Simulation summary

CdPbSSe (R3m, no. 160) by LDA (VWN) => hole mass (harmonic mean over directions) 0.426 m_e
Mn3FeB3C (Pm), +2.4% biaxial strain in the (001) plane by HISS => magnetic moment 1.38 μB per atom
Ta2WRu4Co (C2/m, no. 12) by PET-OMat-S (machine-learned potential) => shear modulus (Hill average) 91.63 GPa, Young's modulus (Hill average) 245.4 GPa, Poisson's ratio (Hill average) 0.339, longitudinal speed of sound in a polycrystal 5.152 km/s, transverse speed of sound in a polycrystal 2.542 km/s, elastic Debye temperature 346.3 K
TiSi2-type TiGe2, (010) biaxial strain, ε∥ = +1%, ε⊥ = 0 by HSE06 hybrid DFT => calculated band gap 0.00 eV; vs lab value: unstrained TiGe2 (Fddd): band gap 0 eV (metallic, no gap)
V8Hg (I4/mmm, no. 139) by GGA-PBEsol => calculated band gap 0.00 eV
Sr2GaP2O8F2 (P21/c, no. 14), (001) biaxial strain, ε = +0.75% by GGA-PBEsol => energy relative to the unstrained cell 0.641 meV/atom, mean in-plane stress, positive in tension 1.046 GPa
AlGaN2 (P3m1, no. 156), P3m1-ordered, unlike-pair fraction 38% by PET-MAD-S 1.6+D3(BJ) (machine-learned potential) => formation energy -1.20 eV per atom
HfNbCoGe2 (C2/m, no. 12), (001) biaxial strain, ε = -1% by GGA-PBEsol => density of states within about 0.2 eV of the Fermi level 0.521 states/eV per atom, energy relative to the unstrained cell 2.996 meV/atom, mean in-plane stress, positive in tension -3.085 GPa
Co2InAg3Cu4 (Amm2, no. 38) by PBEsol+DMFT => calculated band gap 0.00 eV
HfSSe (P63mc, no. 186), ε_[1-100] = +1.5%, uniaxial by DD-RSH-CAM => calculated smallest direct gap 2.244 eV
tetragonal BiOBr, (001) biaxial strain, ε = -4.5% by DFT-LDA => electron effective mass 0.34 electron masses
Ta3Ti2W3 (Immm), -0.8% uniaxial strain along [001] by r2SCAN meta-GGA => longest distance from W to its first shell of neighbours 2.801 Å, mean transverse strain 0.275 %
WOs2Ni (P4/mmm, no. 123) by MACE-MPA-0 (machine-learned potential) => formation energy 0.01 eV per atom
CoPt6Fe5 (Cmmm, no. 65), at a pressure of 2.5 GPa by GGA-PBEsol => density of states within about 0.4 eV of the Fermi level 0.831 states/eV per atom, spin polarisation near the Fermi level -36.09 %, largest spin moment on one atom 2.906 μB
UPd2Pb2 (I4/mmm) by MACE-MPA-0 (machine-learned potential) (remark: doubtful: it relaxed to a cell whose proportions differ from the given one's by over 8%) => formation energy 0.01 eV per atom
beta-MoB (Cmcm), -1.6% uniaxial strain along [010] by r2SCAN meta-GGA => volume 10.2 Å³ per atom; vs lab value: unstrained MoB (I41/amd): volume 10.23 Å³/atom (diffraction)